Formula  Symmetry  System  Functional  Remark  Volume per atom [A^3/atom]  experiment
Fe1 Si2  P6/mmm  -  LDA  -  12.4  Fe1 Si2 (P4/mmm): volume 12.88 Å³/atom (diffraction)
Hf1 Mo2 N4 Nb1  P-3m1  P-3m1 order with 0% unlike pairs  PBEsol  -  10.3  -
Al3 Fe3 Mn2  Pmmm  -  PBEsol  doubtful: it relaxed to a cell whose proportions differ from the given one's by over 8%  12.2  -
C3 Pb5 Si4  Pm  at 0.5 GPa  r²SCAN  -  22.9  -